Experiment gives Hg2SnSe4 (I-4) a volume of 27.55 Å³/atom (diffraction). Hg2SnSe4 (I-4) was studied in MACE-MPA-0+D3(BJ) (machine-learned potential), where its volume per atom equals 28.2 Å^3/atom.